Simulation summary

RbCdGeAs₂ (space group P1̄)
functional: DFT-r2SCAN
volume: 28.1 Å^3/atom
measured: volume 27.30 Å³/atom (173 K, diffraction)

Au
functional: r2SCAN+rVV10
elastic shear modulus: 21 GPa
elastic modulus (E): 61 GPa
measured: shear modulus 28 GPa (fcc, polycrystal), Young's modulus 78 GPa (293 K)

V2GeC (space group P63/mmc), (0001) surface
functional: the study of adsorption in the RPA (on RPBE's orbitals and structures)
RPA site-preference energy of CO (top minus best other site): 0.38 eV

YNiB4 (space group I4/mmm), (111) surface
functional: RPBE
remark: on (111), nearest to Ni
activation barrier E_a for dissociating gaseous H₂ on the surface, calculated with the RPBE functional: 0.28 eV

Sr24Ti7SiO40 (space group I-4m2)
functional: r2SCANh
calculated energy band gap: 4.42 eV

NbV₃C₂(110) surface (space group Imma)
functional: r2SCAN+rVV10
electron work function: 4.59 eV

orthorhombic CaTiO₃ (space group Pnma), face: (0 1 0)
functional: DFT-r2SCAN
γ_(010) for the most stable termination: 1.18 J/m2

Hf₁₅ReO₃₂(100) surface (space group P1)
functional: DFT-r2SCAN
remark: perhaps lowered by a distortion
E_surf: 1.93 J/m2

Ag₄P₂S₇ (space group C2/c)
functional: r2SCAN+rVV10
E_form: -0.25 eV per atom

Na₂PdBr₆ (space group P2₁/c)
functional: r2SCAN+rVV10
magnetic moment: 0.00 μ_B/atom

FeB4 (space group Pnnm)
functional: DFT-r2SCAN
remark: the magnetic order is undecided
largest local moment: 0.13 μB
spontaneous magnetization: 0.06 T
abs((N_↑ − N_↓)/(N_↑ + N_↓)) at E_F: 58 %
lowest energy among non-FM spin configurations, referenced to FM: 2 meV per magnetic atom

ThCu4Au (space group F-43m)
functional: DFT-PBEsol
volume: 15.2 Å^3/atom